First-principles data

LiGe (P2/m) / DFT (r2SCAN) / net spin moment 0.00 μB per atom
cesium mercury chromium chloride (Cs4HgCrCl8) (C2/m, No. 12) / r2SCAN+U / D_calc 3.76 g/cm^3 / E_compound − E_competing phases 31 meV per atom
rock-salt NaCl / r2SCAN+rVV10 / net spin moment 0.00 μB per atom
beryllium manganese nitride (BeMn2N3) (I-4m2, No. 119) / r2SCAN+rVV10 / formation energy from the elements -0.56 eV/atom
intermetallic PrAuSn (P63mc, No. 186) / DFT (r2SCAN) / D_calc 9.92 g/cm^3 / E_compound − E_competing phases 13 meV per atom / electronic density of states at the Fermi level N(EF) 0.14 per eV per atom
Mg2SiS4 (Pc) / hybrid DFT (HSE06) / calculated direct gap Eg^dir 4.30 eV
LiTbS2 (R-3m) / r2SCAN+rVV10 (remark: 4f levels left out) / calculated band-gap energy 2.22 eV
cobalt platinum oxide (CoPt3O6) (Cmmm, No. 65) / r2SCAN+U / calculated band-gap energy 0.52 eV
cesium molybdenum fluoride (CsMoF3) (P4/mmm, No. 123) / r2SCAN+U / maximum on-site magnetic moment 2.33 μB / net magnetization 0.00 T / energy of the lowest non-ferromagnetic order relative to the ferromagnetic state -46 meV per magnetic atom
intermetallic PuRh3 (Pm-3m, No. 221) / DFT (PBE) / net spin moment 0.83 μB per atom
As1 Ge2 Te1 (R-3m, No. 166) / r2SCAN+rVV10 / D_calc 5.56 g/cm^3 / E_compound − E_competing phases 36 meV per atom / energy of cohesion 3.45 eV/atom / electronic density of states at the Fermi level N(EF) 0.10 per eV per atom
lithium manganese oxide (LiMn2O4) (Pmn21, No. 31) / r2SCAN+U / formation energy from the elements -2.02 eV/atom [measured: LiMn2O4 (Fd-3m): formation enthalpy = -1381 kJ/mol (298 K)]
TiIrSi (Pnma) / DFT (PBE) / net spin moment 0.00 μB per atom
intermetallic ReAl (P4/nmm, No. 129) / DFT (r2SCAN) / net spin moment 0.00 μB per atom
TaCoGa8 (Pm-3m) / DFT (r2SCAN) / modulus of elasticity in shear 60 GPa / Young's modulus 148 GPa
intermetallic YbLuGa4Al2 (P4/mmm, No. 123) / DFT (r2SCAN) / net spin moment 0.00 μB per atom